Computed values

Q: What does DFT (PBEsol) give for hexagonal VPb2 (P6222)?
A: The ρ_calc is 11.68 g/cc, the mean nearest-neighbour (NN) spacing is 2.960 angstrom, the cell length a is 5.509 angstrom, the lattice parameter c is 7.550 angstrom and the ⟨d_NN⟩ (Pb site, 10-fold coordination) is 3.103 angstrom.

Task: estimate the PBE+D3(BJ) result for trigonal V2S2SeTe (P3m1).
Answer: ρ_calc 5.397 g/cc, mean nearest-neighbour (NN) spacing 2.419 angstrom, cell length a 3.294 angstrom, lattice parameter c 12.20 angstrom and ⟨d_NN⟩ (V site, 6-fold coordination) 2.464 angstrom

Task: estimate the DFT (PBE) result for Mg2Zn2SeTe3 (R3m).
Answer: ρ_calc 4.431 g/cc, mean nearest-neighbour (NN) spacing 2.654 angstrom, cell length a 4.393 angstrom, lattice parameter c 43.13 angstrom and ⟨d_NN⟩ (Mg site, 4-fold coordination) 2.704 angstrom

Experimentally, CrN (Fm-3m) has a density of 6.14 g/cm³ (cubic, theoretical) and a = 4.148 Å (NaCl type).
Task: estimate the DFT (PBEsol) result for rock-salt CrN (Fm-3m) (remark: not the ground state).
Answer: ρ_calc 6.580 g/cc, mean nearest-neighbour (NN) spacing 2.027 angstrom, cell length a 4.054 angstrom and ⟨d_NN⟩ (Cr site, 6-fold coordination) 2.027 angstrom

Task: estimate the rev-vdW-DF2 result for trigonal InBN2 (P3m1).
Answer: ρ_calc 6.391 g/cc, mean nearest-neighbour (NN) spacing 1.868 angstrom, cell length a 2.976 angstrom, lattice parameter c 10.41 angstrom and mean distance between the In site and its first-shell neighbors 2.096 angstrom

Task: estimate the rev-vdW-DF2 result for trigonal ordered ReSe0.5Te1.5 (P3m1).
Answer: ρ_calc 9.448 g/cc, mean nearest-neighbour (NN) spacing 2.648 angstrom, cell length a 3.585 angstrom, lattice parameter c 13.18 angstrom and ⟨d_NN⟩ (Re site, 6-fold coordination) 2.662 angstrom

Experiment gives CuAlTe2 (chalcopyrite, I-42d) a density of 5.5 g/cm³.
Q: What does PBE+D3(BJ) give for orthorhombic copper aluminum ditelluride (CuAlTe2) (Amm2)?
A: The ρ_calc is 5.980 g/cc, the mean nearest-neighbour (NN) spacing is 2.672 angstrom, the cell length a is 3.751 angstrom, the b lattice parameter is 3.736 angstrom, the lattice parameter c is 13.70 angstrom and the ⟨d_NN⟩ (Cu site, 5-fold coordination) is 2.755 angstrom.

Q: What does r2SCAN meta-GGA give for CuAu-ordered GaSb0.5As0.5?
A: The ρ_calc is 5.424 g/cc, the mean nearest-neighbour (NN) spacing is 2.529 angstrom, the cell length a is 4.174 angstrom, the lattice parameter c is 5.906 angstrom and the ⟨d_NN⟩ (Sb site, 4-fold coordination) is 2.616 angstrom.

Task: estimate the PBE+D3(BJ) result for trigonal HfPtS2Se2 (P3m1).
Answer: ρ_calc 7.507 g/cc, mean nearest-neighbour (NN) spacing 2.529 angstrom, cell length a 3.661 angstrom, lattice parameter c 11.35 angstrom and ⟨d_NN⟩ (Hf site, 6-fold coordination) 2.554 angstrom

In the lab, SrTiO3 (Pm-3m) shows a density of 5.123 g/cm³ (298 K).
Task: estimate the DFT (PBEsol) result for orthorhombic STO (SrTiO3) (Amm2).
Answer: ρ_calc 5.145 g/cc, mean nearest-neighbour (NN) spacing 2.073 angstrom, cell length a 3.893 angstrom, b lattice parameter 5.513 angstrom, lattice parameter c 5.517 angstrom and ⟨d_NN⟩ (Sr site, 12-fold coordination) 2.756 angstrom

Q: What does DFT (PBEsol) give for monoclinic Al2GaP3 (Cc)?
A: The ρ_calc is 2.946 g/cc, the mean nearest-neighbour (NN) spacing is 2.362 angstrom, the cell length a is 6.688 angstrom, the b lattice parameter is 11.58 angstrom, the lattice parameter c is 6.688 angstrom and the β angle of the conventional unit cell is 109.5 °.

Q: What does DFT (PBEsol) give for Nb2SiS (Imm2)?
A: The ρ_calc is 6.470 g/cc, the mean nearest-neighbour (NN) spacing is 2.512 angstrom, the cell length a is 3.259 angstrom, the b lattice parameter is 3.433 angstrom, the lattice parameter c is 11.29 angstrom and the ⟨d_NN⟩ (Si site, 6-fold coordination) is 2.561 angstrom.

Task: estimate the DFT-LDA result for Sr2ZnMoO6 (Fm-3m) (-1% uniaxial strain along [001]).
Answer: ρ_calc 6.081 g/cc, mean nearest-neighbour (NN) spacing 2.065 angstrom, min. O–1NN distance 1.875 angstrom, first-shell O bond distance (max.) 2.025 angstrom and mean lateral strain ε_lat 0.335 %

In experiments on Ba2MnMoO6 (Fm-3m), a = 8.182 Å (rock-salt-ordered double perovskite).
Task: estimate the r2SCAN meta-GGA result for double perovskite Ba2MnMoO6.
Answer: ρ_calc 6.314 g/cc, mean nearest-neighbour (NN) spacing 2.147 angstrom, cell length a 8.187 angstrom and ⟨d_NN⟩ (Mn site, 6-fold coordination) 2.163 angstrom

Q: What does DFT (PBEsol) give for Mg4MoN4 (P-43m)?
A: The ρ_calc is 3.674 g/cc, the mean nearest-neighbour (NN) spacing is 2.079 angstrom, the cell length a is 4.829 angstrom and the ⟨d_NN⟩ (Mo site, 4-fold coordination) is 2.054 angstrom.

Q: What does DFT (PBE) give for orthorhombic InYSc2N4 (Pmm2)?
A: The ρ_calc is 4.874 g/cc, the mean nearest-neighbour (NN) spacing is 2.166 angstrom, the cell length a is 3.819 angstrom, the b lattice parameter is 4.694 angstrom, the lattice parameter c is 6.644 angstrom and the ⟨d_NN⟩ (Sc site, 3-fold coordination) is 2.145 angstrom.

Q: What does r2SCAN meta-GGA give for trigonal In4AlBN6 (P3m1)?
A: The ρ_calc is 6.110 g/cc, the mean nearest-neighbour (NN) spacing is 1.939 angstrom, the cell length a is 3.336 angstrom, the lattice parameter c is 16.39 angstrom and the ⟨d_NN⟩ (In site, 4-fold coordination) is 2.117 angstrom.

Q: What does rev-vdW-DF2 give for trigonal Ge4S3SeTe4 (P3m1)?
A: The ρ_calc is 5.586 g/cc, the mean nearest-neighbour (NN) spacing is 2.668 angstrom, the cell length a is 3.524 angstrom, the lattice parameter c is 26.98 angstrom and the ⟨d_NN⟩ (Ge site, 6-fold coordination) is 2.772 angstrom.

Q: What does PBE+D3(BJ) give for trigonal ordered WS1.5Se0.5 (P-3m1) (P-3m1 atomic arrangement with 5% mixed pairs)?
A: The ρ_calc is 8.345 g/cc, the mean nearest-neighbour (NN) spacing is 2.430 angstrom, the cell length a is 3.184 angstrom and the lattice parameter c is 24.61 angstrom.

Task: estimate the PBE+D3(BJ) result for hexagonal NbMoSe4 (P-6m2).
Answer: ρ_calc 6.850 g/cc, mean nearest-neighbour (NN) spacing 2.561 angstrom, cell length a 3.349 angstrom, lattice parameter c 12.59 angstrom and ⟨d_NN⟩ (Nb site, 6-fold coordination) 2.580 angstrom

Q: What does PBE+D3(BJ) give for GaSb3Se2Te4 (Pm)?
A: The ρ_calc is 6.470 g/cc, the mean nearest-neighbour (NN) spacing is 2.821 angstrom, the cell length a is 7.138 angstrom, the b lattice parameter is 4.097 angstrom, the lattice parameter c is 9.897 angstrom and the β angle of the conventional unit cell is 102.0 °.

In experiments on ScN (Fm-3m), the density is 4.21 g/cm³ (cubic, theoretical (fully dense) density) and a = 4.505 Å (NaCl type).
Task: estimate the DFT (PBE) result for rock salt scandium nitride (Fm-3m).
Answer: ρ_calc 4.266 g/cc, mean nearest-neighbour (NN) spacing 2.256 angstrom, cell length a 4.511 angstrom and ⟨d_NN⟩ (Sc site, 6-fold coordination) 2.256 angstrom

As measured, Cs2SiF6 (Fm-3m) has a = 8.89 Å.
Q: What does DFT (PBEsol) give for cubic cesium fluorosilicate (Cs2SiF6) (Fm-3m)?
A: The ρ_calc is 3.942 g/cc, the mean nearest-neighbour (NN) spacing is 2.034 angstrom, the cell length a is 8.825 angstrom and the ⟨d_NN⟩ (Cs site, 12-fold coordination) is 3.159 angstrom.

Measurements on MgB2 (P6/mmm) find a density of 2.57 g/cm³ (hexagonal, 298 K) and a = 3.085, c = 3.522 Å (hexagonal AlB2-type, 300 K, single-crystal x-ray diffraction).
Q: What does DFT (PBE) give for AlB2-type magnesium diboride (P6/mmm)?
A: The ρ_calc is 2.643 g/cc, the mean nearest-neighbour (NN) spacing is 2.018 angstrom, the cell length a is 3.077 angstrom, the lattice parameter c is 3.520 angstrom and the ⟨d_NN⟩ (Mg site, 12-fold coordination) is 2.501 angstrom.